## VTiSe4 (C2/m)
r2SCAN+rVV10 results
calculated band gap: 0.0 eV

## Cs5AgBi2 (R-3m)
HSE06 results
calculated band gap: 1.0 eV

## PbRa3O4 (C2/m)
r2SCAN results
calculated band gap: 2.8 eV

## TaCu2Pb2Ba2O8Cl (P4/mmm)
r2SCAN results
calculated band gap: 0.6 eV

## TaPr3O7 (Cmcm)
HSE06 results
remark: 4f levels left out
calculated band gap: 5.0 eV

## C2H18CdN2O12S2 (P-1)
HSE06 results
calculated band gap: 6.7 eV

## Ga2LiNaSe4 (I-4)
r2SCAN+rVV10 results
calculated band gap: 2.6 eV

## RbYFeBr6 (C2)
HSE06 results
calculated band gap: 3.8 eV

## Mg2Co3Si (R-3m)
r2SCAN results
calculated band gap: 0.0 eV

## Mn3K4Cl10 (I4/mmm)
HSE06 results
calculated band gap: 5.4 eV

## BiSc2P (P63/mmc)
HSE06 results
calculated band gap: 0.0 eV

## orthorhombic perovskite lanthanum gallate
HSE06 results
calculated band gap: 5.4 eV
experimental value: band gap 4.4 eV